1. CdPbSe2 in R-3m: PBEsol lowest optical phonon at the zone centre (negative if imaginary) 62.82 cm⁻¹
2. MgCdTe2 in #123, uniaxial strain ∥ [001]: -1.5%: r2SCAN lowest optical phonon at the zone centre (negative if imaginary) 29.01 cm⁻¹
3. InGaAlAs3 in #156: LDA lowest optical phonon at the zone centre (negative if imaginary) 43.89 cm⁻¹
4. Mg4Ta2S9 in P-3c1: PBEsol lowest optical phonon at the zone centre (negative if imaginary) 35.28 cm⁻¹
5. phosphorus in #64, under biaxial strain of +2.4% in the (010) plane: PBE+D3(BJ) lowest optical phonon at the zone centre (negative if imaginary) 104.6 cm⁻¹
6. CsCl-type cobalt monosilicide, +3.6% equibiaxial strain in (111), other strain components zero: PET-OMat-S (machine-learned potential) lowest optical phonon at the zone centre (negative if imaginary) 185.1 cm⁻¹
7. La3Ni2 in #148: PET-OMat-S (machine-learned potential) lowest optical phonon at the zone centre (negative if imaginary) 37.82 cm⁻¹
8. ScLiSn in #216: PBEsol lowest optical phonon at the zone centre (negative if imaginary) 169.6 cm⁻¹
9. SiGe in I-4m2, -1.6% biaxial strain in the (001) plane: GFN1-xTB (tight binding) lowest optical phonon at the zone centre (negative if imaginary) 70.35 cm⁻¹
10. Ta2WGeSi4 in #25: MACE-MPA-0 (machine-learned potential) lowest optical phonon at the zone centre (negative if imaginary) -59.62 cm⁻¹
11. TaWC2 in #123: SevenNet-l3i5 (machine-learned potential) lowest optical phonon at the zone centre (negative if imaginary) -76.70 cm⁻¹
12. ScZnInO4 in #160: PBEsol lowest optical phonon at the zone centre (negative if imaginary) 79.34 cm⁻¹
13. LiAsP3O10H in C2: MACE-MPA-0 (machine-learned potential) lowest optical phonon at the zone centre (negative if imaginary) -536.3 cm⁻¹
14. zinc germanium nitride in #160, at the lattice parameters of ZnSiN2: PET-OMat-S+D3(BJ) (machine-learned potential) lowest optical phonon at the zone centre (negative if imaginary) 86.71 cm⁻¹
15. AgCuSn2 in #156: MACE-MPA-0 (machine-learned potential) lowest optical phonon at the zone centre (negative if imaginary) 30.62 cm⁻¹
16. cubic SrTiO3 in Pm-3m, +1.2% uniaxial strain along [110]: PBEsol lowest optical phonon at the zone centre (negative if imaginary) -109.8 cm⁻¹, mean electronic relative permittivity 6.372, long-wavelength refractive index (mean over directions) 2.524 [experimental value: unstrained SrTiO3 (Pm-3m): refractive index = 2.409 (single crystal, at 589 nm); unstrained SrTiO3 (cubic perovskite, Pm-3m): electronic permittivity = 5.1 (single crystal, ellipsometry)]
17. CdHgSSe in P3m1: optB88-vdW lowest optical phonon at the zone centre (negative if imaginary) 26.40 cm⁻¹
18. HfZrN2 in #123: PET-OMat-S (machine-learned potential) lowest optical phonon at the zone centre (negative if imaginary) 169.8 cm⁻¹
19. Mo6InAs in #200: PET-OMAD-S (machine-learned potential) lowest optical phonon at the zone centre (negative if imaginary) 120.7 cm⁻¹
20. Hf2Zr3O10 in I4/mmm: PBE lowest optical phonon at the zone centre (negative if imaginary) 41.15 cm⁻¹
21. Sn3ZnO4 in #221: SevenNet-l3i5 (machine-learned potential) lowest optical phonon at the zone centre (negative if imaginary) -350.8 cm⁻¹
22. IrCu5 in #166: PBE lowest optical phonon at the zone centre (negative if imaginary) -106.3 cm⁻¹
23. Hg2STe in #156: PBEsol lowest optical phonon at the zone centre (negative if imaginary) 14.67 cm⁻¹
24. HfAsI in #156, under biaxial strain of +1% in the (0001) plane: PBE+D3(BJ) lowest optical phonon at the zone centre (negative if imaginary) 76.45 cm⁻¹, mean electronic relative permittivity 11.91